Simulation summary

## Sb2SSe2 (R-3m), sheet, 1 layer
HSE06+D3 results
calculated E_gap: 1.01 eV
experimental value: Sb2SSe2 (alloy, Pnma): band gap 1.25 eV (nanostructure, optical absorption)

## MnAl4 (I4/m), (110) surface, 8.8 Å film
TASK results
calculated E_gap: 0.00 eV

## gallium aluminum antimonide GaAl2Sb3 (Cc), (010) face, 6.5 Å film
PBEsol results
calculated E_gap: 0.00 eV

## Sc6CN2, (100) slab, about 14 Å thick (on the ordered crystal's own axes), with Ga for the outermost Sc
HSE06 results
calculated E_gap: 0.00 eV

## Ca8Mg2Rh, (001) film, about 13 Å thick (on the ordered crystal's own axes), with Ba for the outermost Ca
r2SCAN results
calculated E_gap: 0.00 eV

## Ga2ScAlO6 (R3)
LDA results
calculated E_gap: 3.66 eV

## Mn3Fe5 intermetallic (R-3m), (11-20) face, 3.6 Å film
PBEsol+DMFT results
remark: not the ground state
calculated E_gap: 0.00 eV

## MgSnPAs (Cc), (010) face, 12.7 Å film
HSE06 results
calculated E_gap: 1.70 eV

## zirconium cadmium oxide Zr4Cd2O (P-1)
HSE12s results
calculated E_gap: 0.00 eV

## Zr5Ru intermetallic (C2/m), (100) face, 20.5 Å film
r2SCAN+SOC results
calculated E_gap: 0.00 eV

## BaPt2Zn4 intermetallic, (100) slab, about 8 Å thick (on the ordered crystal's own axes)
HSEsol results
calculated E_gap: 0.00 eV

## yttrium indium vanadium oxide YInV2O8 (I-4m2), (100) face, 3.5 Å film
r2SCAN results
calculated E_gap: 2.72 eV